Simulation summary

PBE gives Cd3MgS3Se (P3m1) a bulk elastic modulus of 52 GPa.
LDA gives chalcopyrite MgSiN2 a bulk elastic modulus of 179 GPa. Experiment gives MgSiN2 (Pna21) a bulk modulus of 184 GPa (powder).
PBEsol predicts that cubic Li3As (Pm-3m) (remark: doubtful) has a bulk elastic modulus of 36 GPa.
PBEsol gives tetragonal Pb2HfTiO6 (P4mm) a bulk elastic modulus of 124 GPa.
PBEsol gives cubic Cd3ZnTe4 (P-43m) a bulk elastic modulus of 44 GPa.
MACE-MPA-0 (machine-learned potential) gives trigonal VMo3N4 (P-3m1) a bulk elastic modulus of 406 GPa.
PET-OMat-S (machine-learned potential) gives monoclinic SnSi4Ge5 (Cm) a bulk elastic modulus of 64 GPa.
SevenNet-l3i5 (machine-learned potential) gives tetragonal W2CuNiAl8 (P4/mmm) a bulk elastic modulus of 114 GPa.
PET-OMat-S (machine-learned potential) gives trigonal AuCoSn2 (P3m1) a bulk elastic modulus of 90 GPa.
MACE-MPA-0 (machine-learned potential) predicts that rhombohedral MgPbSe2 (R-3m) has a bulk elastic modulus of 52 GPa.
SevenNet-0 (machine-learned potential) predicts that rhombohedral Mg2SSe (R-3m) has a bulk elastic modulus of 69 GPa.
PET-OMAD-S (machine-learned potential) gives defect chalcopyrite CdGa2S4 (I-4) a bulk elastic modulus of 40 GPa.
PET-MAD-S 1.6+D3(BJ) (machine-learned potential) predicts that rhombohedral NaAsF4 (R-3m) has a bulk elastic modulus of 68 GPa.
PET-OMAD-S (machine-learned potential) predicts that tetragonal InAl2N2As (I-4m2) has a bulk elastic modulus of 118 GPa.
PBEsol predicts that tetragonal GaBSb2 (P-4m2) has a bulk elastic modulus of 72 GPa.
r2SCAN gives B8 MgTe a bulk elastic modulus of 51 GPa.
PBEsol gives BiSb (R3m) a bulk elastic modulus of 43 GPa.
MACE-MPA-0 (machine-learned potential) predicts that cubic CeS (Fm-3m) (in the LaS lattice) has a bulk elastic modulus of 49 GPa. In the lab, unstrained CeS (Fm-3m) shows a bulk modulus of 82 GPa (powder, isothermal, static compression).
MACE-MPA-0 (machine-learned potential) gives orthorhombic CoFe2Ni (Pmm2) a bulk elastic modulus of 162 GPa.
MACE-MPA-0+D3(BJ) (machine-learned potential) predicts that trigonal LaBiAl2O6 (P-3m1) has a bulk elastic modulus of 157 GPa.
PBEsol gives rock salt YSb (Fm-3m) a bulk elastic modulus of 66 GPa. Experimentally, YSb (Fm-3m) has a bulk modulus of 58 GPa (synchrotron powder X-ray diffraction under pressure).
PBEsol gives hexagonal WN (P6_3/mmc) a bulk elastic modulus of 393 GPa. Measurements on WN (P-6m2) find a bulk modulus of 342 GPa (powder, hydrostatic volume compression).
PBEsol predicts that tetragonal PbLaAlO4 (I4mm) has a bulk elastic modulus of 157 GPa.
PET-OMAD-S+D3(BJ) (machine-learned potential) predicts that trigonal Ga4TeSeS2 (P3m1) has a bulk elastic modulus of 36 GPa.